{"formula": "IrMo2ZrSi4", "sg": "Pm", "xc": "GGA-PBEsol", "magnetic moment [μ_B/atom]": 0.07}
{"formula": "Fe4DyLu", "sg": "F-43m", "case": "-2.4% biaxial strain in the (001) plane", "xc": "SCAN", "magnetic moment [μ_B/atom]": 0.49}
{"formula": "Co2RuIr", "sg": "P4/mmm", "xc": "LDA", "magnetic moment [μ_B/atom]": 0.35}
{"formula": "TlNiPd", "sg": "Pnma", "xc": "GGA-PBE", "magnetic moment [μ_B/atom]": 0.00}
{"formula": "Cr2SrBaO6", "sg": "Fm-3m", "case": "+2% biaxial strain in the (001) plane", "xc": "GGA-PBEsol", "magnetic moment [μ_B/atom]": 0.00}
{"formula": "zircon-type lutetium orthovanadate", "sg": "I4_1/amd", "xc": "r²SCAN", "magnetic moment [μ_B/atom]": 0.00}
{"formula": "AuIr2Mn", "sg": "Pmm2", "xc": "LDA", "remark": "not the ground state", "magnetic moment [μ_B/atom]": 0.77}
{"formula": "VHfSe2Te2", "case": "ultrathin sheet, on the lattice of HfTaSe2Te2", "xc": "rVV10", "magnetic moment [μ_B/atom]": 0.23}
{"formula": "FeVO4 (iron(III) vanadate)", "sg": "Cmmm", "xc": "LAK", "magnetic moment [μ_B/atom]": 0.34}
{"formula": "V4GaS8", "sg": "F-43m", "xc": "r²SCAN", "magnetic moment [μ_B/atom]": 0.39, "lab value": "saturation moment per atom 0.062 μB"}
{"formula": "Sn2CrBa2O8", "sg": "P4bm", "xc": "PBE+U", "magnetic moment [μ_B/atom]": 0.15}
{"formula": "VNbTi2S8", "sg": "Pmmm", "xc": "GGA-PBE", "magnetic moment [μ_B/atom]": 0.09}
{"formula": "Cr2PBr2I", "sg": "Pmm2", "case": "+1.5% shear strain between [100] and [001]", "xc": "rev-vdW-DF2", "magnetic moment [μ_B/atom]": 1.00}
{"formula": "Mn2Ba3Se8", "sg": "R-3m", "xc": "revPBE", "magnetic moment [μ_B/atom]": 0.31}
{"formula": "Mn2MgS4", "sg": "Fd-3m", "case": "-4.5% uniaxial strain along [110]", "xc": "LDA", "magnetic moment [μ_B/atom]": 0.57}
{"formula": "PdCo3Fe4", "sg": "Cmmm", "case": "on the lattice of Fe4Co3Ni", "xc": "WC", "magnetic moment [μ_B/atom]": 2.08}
{"formula": "Sn2MoS6", "sg": "C2/m", "case": "-3.6% biaxial strain in the (001) plane", "xc": "rev-vdW-DF2", "magnetic moment [μ_B/atom]": 0.08}
{"formula": "InNiCo", "sg": "P3m1", "xc": "GGA-PBEsol", "magnetic moment [μ_B/atom]": 0.37}
{"formula": "Bi2DyO4Br", "sg": "P4/mmm", "case": "on the lattice of DyBi2O4Cl", "xc": "GGA-PBEsol", "magnetic moment [μ_B/atom]": 0.63}
{"formula": "rutile vanadium dioxide", "xc": "GGA-PBE", "magnetic moment [μ_B/atom]": 0.33}
{"formula": "Pd3Pt3CoMn", "sg": "P-4m2", "case": "-3.6% uniaxial strain along [001]", "xc": "RPBE", "magnetic moment [μ_B/atom]": 0.96}
{"formula": "Ni5Fe2Mn3", "sg": "P4/mmm", "case": "+0.75% biaxial strain in the (001) plane", "xc": "LDA", "magnetic moment [μ_B/atom]": 1.95}
{"formula": "sigma-Ni2P2O7", "sg": "P21/c", "case": "+2% biaxial strain in the (001) plane", "xc": "HSEsol", "remark": "not the ground state", "magnetic moment [μ_B/atom]": 0.36}
{"formula": "V2MoNbO8", "sg": "Pmmm", "xc": "GGA-PBE", "magnetic moment [μ_B/atom]": 0.33}
{"formula": "MoVSe2Te2", "sg": "P3m1", "xc": "PBE+D3(BJ)", "magnetic moment [μ_B/atom]": 0.13}
{"formula": "spinel Cr2CuSe4", "xc": "SCAN", "magnetic moment [μ_B/atom]": 0.76, "lab value": "saturation moment per atom 0.706 μB (normal spinel)"}
{"formula": "cubic perovskite BaRuO3", "sg": "Pm-3m", "xc": "GGA-PBEsol", "magnetic moment [μ_B/atom]": 0.32, "lab value": "saturation moment per atom 0.16 μB (3C cubic perovskite)"}
{"formula": "MnW", "sg": "Cmmm", "xc": "GGA-PBEsol", "magnetic moment [μ_B/atom]": 0.62}
{"formula": "Mn2Zr Laves phase", "xc": "GGA-PBEsol", "magnetic moment [μ_B/atom]": 0.32}
{"formula": "Mo3Ru6Co", "sg": "P3m1", "xc": "GGA-PBEsol", "magnetic moment [μ_B/atom]": 0.13}
{"formula": "LaNdBr4", "case": "ultrathin sheet, +3% biaxial strain in its plane", "xc": "RPBE", "magnetic moment [μ_B/atom]": 0.71}
{"formula": "Ni5PtFe2", "sg": "Cmmm", "xc": "r²SCAN", "magnetic moment [μ_B/atom]": 1.30}